formula & space group & system & theory & remark & result & measured \\
\hline
NaAuRe$_2$O$_8$ & I$\bar{4}$ & - & r²SCAN & - & formation energy -1.5 eV/atom & - \\
ordered MoS$_{1.5}$Se$_{0.5}$ & Pmm2 & under biaxial strain of +3.6% in the (010) plane & r2SCAN+rVV10 & doubtful: the gap is so narrow that the bands may be inverted & electron effective mass 0.56 m_e & - \\
ReSSe & P6$_3$mc & - & PBE+D3(BJ) & - & formation energy -0.3 eV/atom & - \\
GeSSe & Cc & - & PBE & doubtful & hole mass (harmonic mean over directions) 0.959 m_e & - \\
Pt$_4$GeV & P$\bar{6}$m2 & under biaxial strain of +1.2% in the (0001) plane & r²SCAN & - & strain normal to the (0001) plane -1.041 % & - \\
Cs2LiSbCl6 & P4/mmm & - & PET-OMat-S (machine-learned potential) & - & volume 32 Å³/atom & - \\
MnFe$_2$Pt$_3$Ni$_6$ & Pmm2 & under biaxial strain of +1.2% in the (100) plane & LAK & - & magnetic moment 1.3 μB/atom & - \\
TiVO4 & Cm & -1.2% biaxial strain in the (010) plane & PBE & - & largest spin moment on one atom 0.717 μB; energy relative to the unstrained cell 3.528 meV/atom; mean in-plane stress, positive in tension -3.928 GPa & - \\
α-sodium disulfide & - & under uniaxial strain of +3% in the [11$\bar{2}$0] direction & PBEsol & - & hole mass (harmonic mean over directions) 0.964 m_e; energy relative to the unstrained cell 2.291 meV/atom; uniaxial stress, positive in tension 1.319 GPa & - \\
bismuth vanadate & P4/nbm & +2.4% [100] uniaxial strain, lateral dimensions fixed & r²SCAN & - & theoretical smallest direct gap 1.779 eV & - \\
Se3Cl2 & P21/c & -1.2% uniaxial strain along [100] & PBEsol+D3(BJ) & doubtful & hole mass (harmonic mean over directions) 2.205 m_e & - \\
PbSiGe$_2$ & P$\bar{4}$m2 & +2.4% [100] uniaxial strain, lateral dimensions fixed & PET-OMat-S (machine-learned potential) & - & energy relative to the unstrained cell 3.802 meV/atom; uniaxial stress, positive in tension 1.904 GPa & - \\
BaZrPb2Se7 & Imma & at 1.5 GPa & PBEsol & - & volume 29 Å³/atom & - \\
SnCdTeSe & P1 & at the lattice parameters of SnGeTeSe & r²SCAN & - & density of states within about 0.2 eV of the Fermi level 0.180 states/eV per atom & - \\
TiRuO$_4$ & P2$_1$/c & under biaxial strain of +1% in the (010) plane & PBE & - & theoretical band gap 0.0 eV & - \\
WMoSe4 & Pmma & +2% biaxial strain in the (100) plane & vdW-DF-cx & - & theoretical smallest direct gap 1.234 eV & unstrained WMoSe4 (alloy, P63/mmc): smallest direct gap = 1.6 eV (80 K, reflectance) \\
Fe$_2$CoNi & P4/mmm & under biaxial strain of -0.75% in the (001) plane & PBE & - & lattice constant a 2.886 Å; lattice constant c 5.518 Å; density 8.285 g/cm³; mean distance to the nearest neighbour 2.461 Å; shortest distance from Co to its first shell of neighbours 2.458 Å; longest distance from Co to its first shell of neighbours 2.886 Å & - \\
Si3GeO8 & R-3 & +3% biaxial strain in the (0001) plane, other dimensions held & PBEsol & - & electron effective mass 0.31 m_e & - \\
zinc-blende Si$_{0.5}$Ge$_{0.5}$ & - & - & LAK & - & bulk modulus 81 GPa & - \\
titanium dioxide & P4$_2$/nmc & at the lattice parameters of HfO$_2$ & GLLB-SC & - & theoretical smallest direct gap 3.863 eV & unstrained TiO2 (anatase, I41/amd): smallest direct gap = 3.5 eV \\
GST124 & R$\bar{3}$m & under biaxial strain of +1% in the (10$\bar{1}$0) plane & PBEsol & - & lattice constant a 4.220 Å; lattice constant c 39.21 Å; density 6.738 g/cm³; mean distance to the nearest neighbour 2.970 Å; shortest distance from Sb to its first shell of neighbours 2.994 Å; longest distance from Sb to its first shell of neighbours 3.171 Å & unstrained GeSb2Te4 (R-3m): a = 4.25, c = 41 Å (selected-area electron diffraction); unstrained GeSb2Te4 (stable, layered, R-3m): density = 6.467 g/cm³ (calculated from lattice parameters) \\
W$_4$Ni$_3$ & Fmm2 & - & revPBE & doubtful: it includes the strain energy of another functional's geometry & formation energy 0.1 eV/atom & - \\
Ti$_2$Ga & P6$_3$/mmc & - & PBEsol & - & density 5.870 g/cm³; mean distance to the nearest neighbour 2.622 Å; lattice constant a 4.479 Å; lattice constant c 5.388 Å; mean distance from the Ti site to its first shell of neighbours 2.841 Å & a = 4.514 Å (B8_2 (Ni2In type)) \\
Ti$_2$N$_2$O & Cc & - & HSE06 & - & theoretical band gap 2.5 eV & - \\
zirconium silicate & P2$_1$/c & - & LDA & doubtful: it includes the strain energy of another functional's geometry & formation energy -3.3 eV/atom & ZrSiO4 (zircon, I41/amd): formation enthalpy = -2034.2 kJ/mol (298 K) \\
Ge$_2$HfTiO$_6$ & P4/mmm & - & PBEsol & doubtful & hole mass (harmonic mean over directions) 1.563 m_e & - \\
Al$_2$Mo & P$\bar{3}$m1 & - & SevenNet-l3i5 (machine-learned potential) & - & formation energy -0.2 eV/atom & - \\
Ta$_3$W$_3$C$_4$ & P3m1 & - & MACE-MPA-0 (machine-learned potential) & - & volume 12 Å³/atom & - \\
ordered MgS$_{0.5}$Se$_{0.5}$ & P3m1 & - & GW (G0W0 from LDA) & - & theoretical band gap 3.9 eV & - \\
YTaIBr7 & P1 & - & optB88-vdW & - & electron effective mass 1.48 m_e & - \\
TaNbSe8 & P422 & - & PET-MAD-S 1.6 (machine-learned potential) & - & elastic constant C44 26.78 GPa & - \\
HgPbO$_3$ & R32 & under biaxial strain of -2% in the (0001) plane & PBEsol & doubtful & density of states within about 0.2 eV of the Fermi level 0.176 states/eV per atom & - \\